Zr2CuZnSi4 in P-4m2 / PET-OMAD-S (machine-learned potential) / energy of formation -0.60 eV per atom
Al1 N4 Sc2 Y1 in #123 / PBEsol (remark: doubtful) / lowest optical phonon at the zone centre (negative if imaginary) -188.0 cm⁻¹
ScPb2AsS6 in Fm-3m / PBEsol / energy of formation -0.40 eV per atom
MnCl2 in C2/m / PBE0 / largest spin moment on one atom 4.565 μB
Ca3SbPO8 in R3m / PBEsol+D3(BJ) / calculated band gap 3.20 eV
Ta3VO8 in P2/m, +2% biaxial strain in the (001) plane / LDA / net moment 0.21 μB per atom
Hf1 N2 Zr1 in #187 / MS2 (remark: doubtful: it includes the strain energy of another functional's geometry) / energy of formation -1.79 eV per atom
Cd1 Li4 Pb2 Pd1 in #160 / PBE / volume 19.2 Å³ per atom
Cu1 Ni1 in #141, (001)-plane biaxial strain: +0.75% / PBE / density of states at the Fermi level 1.054 states/eV per atom / mean Fermi velocity 1.934 10⁵ m/s / energy relative to the unstrained cell 0.351 meV/atom
α-Cr₂O₃, +2% biaxial strain in (10-10), no Poisson relaxation / r2SCAN+rVV10 / net moment 0.00 μB per atom
Al1 Ga1 N2 in #31, under 6 GPa / PBEsol / lowest optical phonon at the zone centre (negative if imaginary) 155.3 cm⁻¹ / mean electronic relative permittivity 5.041 / long-wavelength refractive index (mean over directions) 2.245 [expt.: Al0.5Ga0.5N (alloy, P63mc): electronic permittivity = 4.4 (film, in the basal plane, infrared ellipsometry)]
Se3 Si1 Tl2 in #2 / PET-OMAD-S (machine-learned potential) / energy of formation -0.43 eV per atom
Ge1 O4 Si1 in #8, ordered, space group Cm, 50% unlike pairs / PBE / energy of formation -2.11 eV per atom
B1 Ga1 N1 P1 in #187, (0001)-plane biaxial strain: -0.5% / PBE+D3(BJ) / lowest optical phonon at the zone centre (negative if imaginary) 25.05 cm⁻¹
B2 Te5 in #87 / HSE03 / calculated band gap 0.97 eV
Sc2GaAlO6 in Cm, at 7.5 GPa / PBE / lattice constant a 11.99 Å / lattice constant b 3.132 Å / lattice constant c 5.745 Å / density 4.364 g/cm³ / mean distance to the nearest neighbour 1.891 Å / shortest distance from Sc to its first shell of neighbours 1.990 Å
TaNb4CrN6 in P3m1, -0.8% uniaxial strain along [11-20] / r2SCAN / calculated band gap 0.00 eV
Al1 Na4 O6 V1 in #22 / LDA (remark: doubtful: it includes the strain energy of another functional's geometry) / energy of formation -2.57 eV per atom
Cd2 Ge1 O6 Si1 in #146, uniaxial strain ∥ [0001]: +2.4% / PBEsol / volume 11.0 Å³ per atom
Ni3Sn-type Mg₃Cd / PBE (remark: doubtful: the k-mesh, or the interpolation on it, may be too coarse) / density of states at the Fermi level 0.393 states/eV per atom
In1 Nb1 O6 Pb2 in #38 / PBEsol / volume 14.3 Å³ per atom
In4 N5 Y1 in #71 / r2SCAN+rVV10 / mean electron mass 0.09 electron masses
ZrSSe, sheet / LDA (remark: doubtful) / electron affinity 5.46 eV
L12 TiCo3 in Pm-3m, at 16 GPa / PBEsol / mean Fermi velocity 2.571 10⁵ m/s
Ca1 F2 Na2 O1 in #123, uniaxial strain ∥ [001]: +1% / PBE / volume 17.1 Å³ per atom
TaMo in Pm-3m / MACE-MPA-0 (machine-learned potential) / energy of formation -0.19 eV per atom
HfO2 in P42/nmc / CHGNet 0.3.0+D3(BJ) (machine-learned potential) / lowest optical phonon at the zone centre (negative if imaginary) -150.6 cm⁻¹
Cd1 Mg3 O4 in #156 / PBE / volume 13.3 Å³ per atom
C1 N3 Nb4 in #221 / PBEsol (remark: doubtful: it includes the strain energy of another functional's geometry) / energy of formation -1.05 eV per atom
Al1 As2 Ga1 in #115, (001)-plane biaxial strain: -4.5% / HSE06@PBE / calculated band gap 1.63 eV
O8 Si3 Sn1 in #42 / WC / volume 20.2 Å³ per atom
ZrGeCSi in P3m1 / vdW-DF-cx (remark: doubtful: it includes the strain energy of another functional's geometry) / energy of formation -0.11 eV per atom